Computed values

r2SCAN+D3(BJ) gives CdI2-type tin diselenide a volume of 26 Å³ per atom. Experiment gives it a volume of 25.74 Å³/atom (diffraction).
SOGGA gives trigonal BiPtTlO₆ [P312] ((10-10)-plane biaxial strain: +1.6%) a volume of 13 Å³ per atom.
DFT (LDA) predicts that tetragonal Al₃Co₄Nb [P4/mmm] has a volume of 11 Å³ per atom.
CHGNet 0.3.0 (machine-learned potential) gives tetragonal Zr₅Te₄ [I4/m] ((001)-plane biaxial strain: -3%) a volume of 25 Å³ per atom. Experiment gives unstrained Zr5Te4 (I4/m) a volume of 24.74 Å³/atom (293 K, diffraction).
rigid-ion Morse (force field) predicts that rock-salt ZnO [Fm-3m] (-0.75% uniaxial strain along [001]) has a volume of 9 Å³ per atom. Experimentally, unstrained ZnO (P63mc) has a volume of 11.80 Å³/atom (diffraction).
DFT (r2SCAN) predicts that tetragonal Al₃Cu₂Co [P4/mmm] has a volume of 12 Å³ per atom.
MACE-MPA-0 (machine-learned potential) gives Be6CdHgS8 [F-43m] a volume of 17 Å³ per atom.
MACE-MPA-0 (machine-learned potential) gives BiSbTe3 [Cc] a volume of 36 Å³ per atom.
DFT-PBEsol predicts that tetragonal Pt₆TiIn [P4/mmm] has a volume of 15 Å³ per atom.
hybrid DFT (HSE06) gives tetragonal Mg₄RbSb₃ [P4/mmm] ([001] axis strained uniaxially by +1%) a volume of 32 Å³ per atom.
WC gives monoclinic Pb₂Cd₂KRb₃ [Pm] a volume of 40 Å³ per atom.
rVV10 gives triclinic C₁₁H₇AuIN [P-1] (under 4 GPa) (remark: doubtful: the cell isn't fully relaxed) a volume of 11 Å³ per atom. Experimentally, C11H7AuIN (P-1) at ambient pressure has a volume of 13.35 Å³/atom (296 K, diffraction).